NaSr<sub>2</sub>SiI (space group P4mm), uniaxially strained by -1% along [001] / WC / calculated VBM–CBM gap: 0.00 eV
awaruite (Ni<sub>3</sub>Fe), biaxial ε<sub>∥</sub> = +2.4%, (110) plane / SevenNet-l3i5 (machine-learned potential) / average volume per atom: 11.4 Å³/atom; vs observed: unstrained Ni3Fe (Pm-3m): volume 11.14 Å³/atom (diffraction)